Ag1 Al1 Cu1 in No. 12 / GGA-PBEsol / shortest distance between two atoms: 2.530 Å
Al3InAsSb3 in R3m, (11-20) surface, 4.3 Å film / r²SCAN / ionization potential: 4.43 eV
Sb4AsTe4Br, sheet / GGA-PBE (remark: doubtful) / electron affinity: 4.29 eV
HfZrN2Cl2 in R3m, sheet, 1 layer / PBE+D3(BJ) / cleavage energy: 0.29 J/m²
Cu3Al4 in C2/m, neutral B interstitial, 35-atom cell, Al-rich / MACE-MPA-0 (machine-learned potential) / defect formation energy: 0.75 eV
carbon in No. 166, 2D sheet, thickness of 2 layers / rev-vdW-DF2 / mean distance to the nearest neighbour: 1.423 Å / height between the outermost atoms: 3.488 Å
orthorhombic bismuth triselenide / vdW-DF2 / theoretical smallest direct gap: 0.987 eV [experiment: Bi2Se3 (tetradymite, R-3m): band gap = 0.27 eV (298 K)]
Mg2CdZnTe4 in P1, In substituting for Zn (site 2 of 2), 1 in 4 / GGA-PBE / lattice constant a: 8.801 Å / lattice constant b: 8.813 Å / lattice constant c: 9.183 Å / mean distance from the doped site to its 4 nearest neighbours: 2.993 Å / change in volume per atom: 2.224 %
In3 N4 Y1 in No. 221, carbon substituting for nitrogen (next to 4 In and 2 Y), 1 of 16 replaced / GGA-PBE (remark: doubtful) / density of states within about 0.4 eV of the Fermi level: 0.180 states/eV per atom
ordered HfTa0.5Nb0.5C2 in No. 123 / GGA-PBE / bulk modulus: 277 GPa
cubic Laves phase ZrNi2, cobalt substituting for nickel, 1 of 16 replaced / GGA-PBEsol / lattice constant a: 6.867 Å / mean distance from the doped site to its 6 nearest neighbours: 2.427 Å / change in volume per atom: -0.281 %
Ga2 S2 Te1 in No. 109, neutral copper in an interstitial position, 30-atom supercell, elemental reference states / GGA-PBE (remark: doubtful: it includes the strain energy of another functional's geometry) / defect formation energy: 1.74 eV
Mo3 Na1 S3 in No. 176 / WC / theoretical band gap: 0.00 eV
Ge4 Hf1 O16 Si2 Sn1 in No. 8 / GGA-PBE / energy of formation: -1.93 eV per atom
Ge1 Ni1 Pt1 Si1, (110) thin film, ~7 Å slab cut parallel to {110} of the tetragonal parent structure, with V occupying the outermost Ge sites / GGA-PBEsol / density of states within about 0.2 eV of the Fermi level: 0.834 states/eV per atom / spin polarisation near the Fermi level: 27.00 % / largest spin moment on one atom: 0.964 μB
RbAg4In6 in P-6m2, Hg substituting for Ag (9-fold site), 8.33% Hg / GGA-PBEsol / density of states within about 0.4 eV of the Fermi level: 0.345 states/eV per atom
CsRbH2 in R-3m, (11-20) surface, 4.4 Å film / GGA-PBE / surface energy: 0.17 J/m²
ordered Ge0.5Si0.5O2 in No. 4, (001) surface, 21.1 Å thick / PBE0@PBE / ionization potential: 9.90 eV
Si5 Sn1 in No. 8, antimony substituting for tin, 1 of 5 replaced / GGA-PBEsol / lattice constant a: 6.847 Å / lattice constant b: 11.92 Å / lattice constant c: 3.964 Å / mean distance from the doped site to its 4 nearest neighbours: 2.607 Å / change in volume per atom: -0.281 %
tetragonal tin(II) fluoride, (001) surface, 6.2 Å thick / HSE06@PBE / theoretical band gap: 4.00 eV
ordered Sn0.2Si0.3Ge0.5 in No. 119, neutral germanium vacancy (site 1 of 3), 30-atom supercell, elemental reference states / GGA-PBEsol / defect formation energy: 3.13 eV
Al1 Cl1 Cu1 N1 in No. 156, (11-20) surface, 8.1 Å thick / GGA-PBE / electron affinity: 3.93 eV
low cristobalite (silicon dioxide), (001) surface, 5.2 Å thick / GGA-PBE / theoretical smallest direct gap: 3.584 eV [experiment: bulk SiO2 (P42/mnm): optical gap = 8.75 eV (single crystal, 290 K, optical absorption threshold)]
ZnHgIn4S8 in F-43m / revPBE / volume: 23.6 Å³ per atom